Simulation summary

Formula, Symmetry, Functional, Volume [Å³/atom], lab value
DyRh2Bi, Fm-3m, r2SCAN, 19.0, -
calcium perrhenate, "P4/nnc, tetragonal", HSE06, 18.8, -
Tl3OBr, "Pmma, orthorhombic", r2SCAN+rVV10, 26.5, -
SnGe2Cl6, P-31m, r2SCAN+rVV10, 26.9, -
ReRh, "P-6m2, hexagonal", r2SCAN, 14.1, -
CsNbWO6, "Cc, monoclinic", r2SCAN, 15.8, -
TaReO6, R3, r2SCAN, 13.5, -
LaTiTaO6, "P212121, orthorhombic", r2SCAN, 12.6, -
lead(II) oxide, "Ibam, orthorhombic", r2SCAN, 20.7, "PbO (P4/nmm): volume 19.88 Å³/atom (300 K, diffraction)"
LuGaF6, "P21/c, monoclinic", r2SCAN, 14.9, -
rhombohedral cesium germanium chloride, -, HSE06, 34.0, -
Li2ZrHgCd2, "P4/mmm, tetragonal", r2SCAN, 18.9, -
Na3O(NO2), Cmm2, r2SCAN, 13.2, -
RbClF2, "R-3m, rhombohedral", r2SCAN+rVV10, 18.4, -
BiCuHgS3, "R3m, rhombohedral", r2SCAN+rVV10, 22.9, -
Zr2TiMoSb2, "P-4m2, tetragonal", PBEsol, 19.6, -
ScMgIr2, "Fm-3m, cubic", r2SCAN, 15.7, -
HfTiH3, "C2/m, monoclinic", r2SCAN, 9.3, -
LiCaN, "P4/nmm, tetragonal", r2SCAN, 11.9, -
Zn4TiSnO8, "Pmc21, orthorhombic", r2SCAN, 11.2, -
sodium trithiocarbonate, "C2/c, monoclinic", r2SCAN+rVV10, 25.4, -
K6PdTe2, "P-62m, hexagonal", r2SCAN+rVV10, 37.7, -
Mg2B3C, "P-6m2, hexagonal", r2SCAN, 8.9, -
La2MgIr3, "R-3m, rhombohedral", PBE, 19.9, -